{"compound": "KY2CuS4", "space_group": "Cmcm", "method": "r²SCAN+rVV10", "smallest splitting between the lowest and next conduction bands near the conduction band minimum [eV]": 0.00, "smallest principal value of the conduction-band effective mass tensor [m_e]": 0.33, "heaviest principal electron mass [m_e]": 2.81, "absolute CBM offset between spin channels [eV]": 0.00, "energy separation to the next conduction band at the CBM [eV]": 0.16, "closest approach in energy of the top valence band to the next lower band around the VBM [eV]": 0.10}
{"compound": "WMn2Ni9", "space_group": "P4/mmm", "method": "r²SCAN, from the Fermi surface", "average plasma frequency ωp [eV]": 2.50}
{"compound": "Ag2ZnSiTe4", "space_group": "I-4", "method": "the study of doping limits (r²SCAN, against HSE06's band edges)", "n-type doping limit below the CBM [eV]": 0.76, "Fermi-level limit for hole doping, measured upward from the top of the valence band [eV]": -0.05, "larger of the n-type and p-type doping limits [eV]": 0.76}
{"compound": "hexagonal Zr4GaN2", "space_group": "#194", "method": "r2SCAN meta-GGA", "V/N [Å³/atom]": 16.3}
{"compound": "Mg3ZnSe4", "space_group": "P-43m", "system": "neutral Zn vacancy", "method": "r²SCAN with the RPA's correction", "RPA-corrected E_f(V_Zn) [eV]": 4.80}
{"compound": "rhombohedral FeRh5Ga4", "space_group": "#166", "method": "r2SCAN meta-GGA", "theoretical bandgap [eV]": 0.00}
{"compound": "cubic Li2RhGa", "space_group": "#216", "system": "(110) surface", "method": "r2SCAN meta-GGA", "surface energy [J m-2]": 1.08}
{"compound": "cubic Y3Ga5O12", "space_group": "#230", "system": "pH: 7", "method": "a Pourbaix diagram (r²SCAN, with tabulated energies of ions and oxides)", "Gibbs free energy relative to the stable Pourbaix phases at 1.23 V and pH 7 [eV atom⁻¹]": 0.01, "fraction of atoms, not counting oxygen and hydrogen, that pass into solution or the gas phase at pH 7 and a potential of 1.23 V [%]": 38, "volume ratio of oxygen-containing solid products to the parent phase at pH 7 and 1.23 V": 0.6}